Compound  Space group  Case  Method  Remark  Result  measured
Al2In3P3Sb2  R3m, rhombohedral  (11-20) face, 4.2 Å film  HSEsol  -  computed smallest direct gap 2.295 eV  -
AlSbTe3  P21/m, monoclinic  (010) face, 8.1 Å film  PBEsol  -  computed smallest direct gap 1.135 eV  -
BeCd3S2Te2  R3m, rhombohedral  (11-20) face, 10.5 Å film  HSE12  -  computed smallest direct gap 2.419 eV  -
calcium silver gold arsenide (Ca2AgAuAs2)  P-6m2, hexagonal  (11-20) face, 6.6 Å film  r2SCAN+SOC  -  computed smallest direct gap 0.260 eV  -
thallium mercury chloride (TlHgCl3)  Pnma, orthorhombic  (010) face, 4.3 Å film  HISS  -  computed smallest direct gap 4.756 eV  bulk TlHgCl3 (Pnma): band gap 2.74 eV (single crystal, 292 K, optical absorption edge)
Tl2ZrBr6  C2/m  (110) surface, 11.9 Å film  HSE12  doubtful: the cells may differ in a second way, such as a distortion that only some of them made, so their differences needn't come from the stated change  computed smallest direct gap 4.194 eV  -
wurtsalt N2ZnZr  -  (11-20) face, 6.5 Å film  HISS  -  computed smallest direct gap 3.714 eV  -
ordered BaSe0.5Te0.5  P4/mmm, tetragonal  (110) face, 6.8 Å film  GLLB-SC  -  computed smallest direct gap 3.977 eV  -
Al2GeO5  Cmcm, orthorhombic  (001) face, 14.2 Å film  SCAN  -  computed smallest direct gap 4.068 eV  -
ordered Sc0.5Al0.5N  P4/nmm, tetragonal  (101) face, 11.5 Å film  r2SCAN  -  computed smallest direct gap 0.336 eV  -
ClCuSe2  P21/c, monoclinic  sheet, 2 layers  HISS+SOC  -  computed smallest direct gap 2.044 eV; hole mass (harmonic mean over directions) 0.823 m_e  bulk ClCuSe2 (P21/c): band gap 1.45 eV
HgZnSe2  Cm  (010) surface, 10.3 Å film  HISS  -  computed smallest direct gap 2.027 eV  -
AsCoTe  P213, cubic  -  r2SCAN+rVV10  -  computed smallest direct gap 0.733 eV  -
CFSr  C2/m, monoclinic  (010) face, 10.2 Å film  HSE06  -  computed smallest direct gap 4.533 eV  -
SSe2Sr3  P-3m1, trigonal  (11-20) face, 10.8 Å film  HSE06  -  computed smallest direct gap 2.608 eV  -
CuInSTe  Cc, monoclinic  -  r2SCAN  -  computed smallest direct gap 0.449 eV  -
Li6S2Se  I4/mmm, tetragonal  (101) face, 7.9 Å film  HSE06  -  computed smallest direct gap 4.274 eV  -
W2SeTe3  P21/m  sheet, 2 layers  revTPSS  -  computed smallest direct gap 1.088 eV  -
beta-H3RbSi  -  (010) face, 13.4 Å film  HSE06  -  computed smallest direct gap 3.157 eV  -
SeTe  P212121, orthorhombic  (001) face, 16.8 Å film  HSE12s  -  computed smallest direct gap 1.016 eV  bulk Se0.5Te0.5 (alloy, P3121): optical gap 0.75 eV (approximate, nominal composition, optical absorption)
mixed-valence perovskite AuBr3Cs  -  -  HSE06@PBE  -  computed smallest direct gap 1.077 eV  band gap 1.6 eV (optical measurement)
indium gallium telluride (InGaTe3)  Cc, monoclinic  (010) face, 12.8 Å film  HSE06  -  computed smallest direct gap 1.637 eV  -
MgO  P63mc  -  HSE06  -  computed smallest direct gap 5.244 eV  MgO (rock-salt, Fm-3m): band gap 7.8 eV (approximate)
AuBr4Cl2CuRb2  I4/mmm, tetragonal  (100) face, 7.4 Å film  PBEsol  -  computed smallest direct gap 1.250 eV  -
In3Al2N3P2  Cm  (010) surface, 3.6 Å film  HSE06  -  computed smallest direct gap 3.079 eV  -
F3HMgRb2  -  (100) film, about 10 Å thick ({100} on the underlying tetragonal axes), with Cs for the outermost Rb  HSEsol  -  computed smallest direct gap 4.219 eV  -
SSb2SeTe  C2/m, monoclinic  sheet, 2 layers  HSE06+D3(BJ)  -  computed smallest direct gap 0.592 eV  -
Ac2Br2Si  P-3m1, trigonal  sheet, 1 layer  r2SCAN+D3(BJ)  -  computed smallest direct gap 0.726 eV  -
GaAl2PAs2  Immm  (100) surface, 3.6 Å film  HSE06  -  computed smallest direct gap 1.098 eV  -
Al5PSb4  R3m  -  HISS  -  computed smallest direct gap 1.272 eV; hole mass (harmonic mean over directions) 0.239 m_e  -
BaCF  C2/m, monoclinic  (010) face, 6.5 Å film  HISS  -  computed smallest direct gap 4.488 eV  -
Ga4S2SeTe  Pm, monoclinic  -  rVV10  -  computed smallest direct gap 0.557 eV  -